Calculated properties

crystal & symmetry & method & ΔE$_{f}$ [eV per atom] & observed \\
\hline
yttrium zirconium sulfide Y$_{2}$Zr$_{2}$S$_{7}$ & Imm2, orthorhombic & DFT (r2SCAN) & -1.99 & - \\
intermetallic Ti$_{4}$PtIn & C2/m, monoclinic & DFT (r2SCAN) & -0.45 & - \\
lanthanum aluminum telluride La$_{6}$AlTe$_{5}$ & C2/m, monoclinic & r²SCAN+rVV10 & -1.61 & - \\
RhIrB$_{2}$O$_{6}$ & R-3, rhombohedral & DFT (r2SCAN) & -1.68 & - \\
intermetallic TiTa & P2$_{1}$/m, monoclinic & DFT (r2SCAN) & 0.05 & - \\
ordered Sr$_{0.5}$Ca$_{0.5}$Ge$_{2}$ & F-43m, cubic & DFT (r2SCAN) & -0.37 & - \\
Fe2Rh5Ge & Pbam & DFT (r2SCAN) & -0.30 & - \\
intermetallic BaZn$_{2}$Ga$_{6}$ & P4/mmm, tetragonal & DFT (r2SCAN) & -0.19 & - \\
intermetallic Ti$_{2}$AgAl$_{3}$ & R-3m, rhombohedral & DFT (r2SCAN) & -0.32 & - \\
vanadium(III) fluoride & P2$_{1}$/c, monoclinic & r²SCAN+U & -3.19 & VF3 (R-3c): formation enthalpy -1297 kJ/mol (298.15 K) \\
C11H22INO2 & P21 & r²SCAN+rVV10 & -0.26 & - \\
intermetallic Sr$_{6}$Ag$_{5}$In & Immm, orthorhombic & DFT (r2SCAN) & -0.28 & - \\
Ce$_{4}$N$_{2}$Se$_{3}$ & Pnma, orthorhombic & DFT (r2SCAN) & -2.08 & - \\
zinc tin arsenide ZnSn$_{2}$As$_{3}$ & Cc, monoclinic & r²SCAN+rVV10 & -0.09 & - \\
MgHfGa & P63/mmc & DFT (r2SCAN) & -0.27 & - \\
InGdPo$_{2}$ & R-3m, rhombohedral & r²SCAN+rVV10 & -0.88 & - \\
La2Au3Al4Sb & P-4m2 & DFT (r2SCAN) & -0.75 & - \\
calcium magnesium ruthenium germanide CaMgRu$_{2}$Ge$_{2}$ & P4mm, tetragonal & DFT (r2SCAN) & -0.48 & - \\
MnCu5Zn6 & Immm & DFT (r2SCAN) & -0.09 & - \\
ordered GaSe$_{0.5}$S$_{0.5}$ & P-3m1, trigonal & r²SCAN+rVV10 & -0.71 & - \\
YNi4Zn & Cmmm & DFT (r2SCAN) & -0.35 & - \\
titanium dioxide & Pnma, orthorhombic & DFT (r2SCAN) & -3.24 & TiO2 (rutile, P42/mnm): formation enthalpy -944 kJ/mol (298 K) \\
rubidium strontium neptunium oxide RbSr$_{2}$NpO$_{6}$ & P2$_{1}$/c, monoclinic & DFT (r2SCAN) & -2.87 & - \\
intermetallic Sc$_{2}$ZrIr$_{3}$ & Cmmm, orthorhombic & DFT (r2SCAN) & -1.04 & - \\
intermetallic Fe$_{4}$ZnAl & Cmcm, orthorhombic & DFT (r2SCAN) & -0.10 & - \\
intermetallic Y$_{3}$Fe$_{8}$Ni & R-3m, rhombohedral & DFT (r2SCAN) & -0.05 & - \\
intermetallic Hf$_{2}$PtGa$_{2}$ & P4/mbm, tetragonal & DFT (r2SCAN) & -0.84 & - \\
C$_{5}$H$_{7}$Cl$_{3}$N$_{2}$O & P2$_{1}$/c, monoclinic & r²SCAN+rVV10 & -0.38 & - \\
Pt2Al & Pmma & DFT (r2SCAN) & -0.91 & formation enthalpy -264 kJ/mol (quoted from the de Boer 1988 and Pretorius 1991 compilations) \\
sodium rhenium fluoride Na$_{2}$ReF$_{6}$ & P4$_{2}$/mnm, tetragonal & DFT (r2SCAN) & -2.71 & - \\
intermetallic BaPt$_{2}$Cu & R3m, rhombohedral & DFT (r2SCAN) & -0.56 & - \\
BaOHAt & Pnma, orthorhombic & r²SCAN+rVV10 & -2.00 & - \\